DFT results

With HSE06, we obtain for CrVF$_5$ [C2/c, no. 15] an ε$_∞$ of 2.44, a RI of 1.56, an optical birefringence of 0.084, a sub-bandgap reflectance of 0.048 and a clamped-ion polarisability of 7.08 Å³ per formula unit.
Calculations on RbZnBe$_3$F$_9$ [P$\bar{6}$c2, no. 188] with HSE06 yield an ε$_∞$ of 1.85, a RI of 1.36, an optical birefringence of 0.007, a sub-bandgap reflectance of 0.023 and a clamped-ion polarisability of 9.81 Å³ per formula unit.
Calculations on SrLaAuTe$_2$Se [Cmcm, no. 63] with r2SCAN and r2SCAN+rVV10 yield an ε$_∞$ of 8.58, an ionic dielectric constant of 10.9, a RI of 2.93, an optical birefringence of 0.029, a sub-bandgap reflectance of 0.241 and a clamped-ion polarisability of 30.7 Å³ per formula unit.
With HSE06, we obtain for elpasolite Cs2NaScF6 [Fm-3m] an ε$_∞$ of 2.22, a RI of 1.49, an optical birefringence of 0.000, a sub-bandgap reflectance of 0.039 and a clamped-ion polarisability of 11.9 Å³ per formula unit.
With r2SCAN, we obtain for Ba4Zn3F14 [P-62m] an ε$_∞$ of 2.41, an ionic dielectric constant of 8.47, a RI of 1.55, an optical birefringence of 0.002, a sub-bandgap reflectance of 0.047 and a clamped-ion polarisability of 24.7 Å³ per formula unit.
With PBEsol+U, we obtain for Rh2O3(II)-type ferric oxide an ε$_∞$ of 9.54, an ionic dielectric constant of 22.2, a RI of 3.09, an optical birefringence of 0.237, a sub-bandgap reflectance of 0.261 and a clamped-ion polarisability of 8.64 Å³ per formula unit. Experimentally, Fe2O3 (R-3c) has an electronic permittivity of 7 (single crystal, in the basal plane, infrared reflectivity). Experimentally, Fe2O3 (haematite, R-3c) has a size of the birefringence of 0.28 (at 589 nm). Experimentally, Fe2O3 (hematite, R-3c) has a refractive index of 3.042 (at 589 nm).
Calculations on Sr$_2$YCu$_2$AlO$_7$ [Ima2, no. 46] with HSE06 yield an ε$_∞$ of 4.00, a RI of 2.00, an optical birefringence of 0.203, a sub-bandgap reflectance of 0.111 and a clamped-ion polarisability of 19.8 Å³ per formula unit.
Calculations on Mg3Mn2O8 [Cmce] with HSE06 yield an ε$_∞$ of 3.81, a RI of 1.95, an optical birefringence of 0.034, a sub-bandgap reflectance of 0.104 and a clamped-ion polarisability of 16.2 Å³ per formula unit.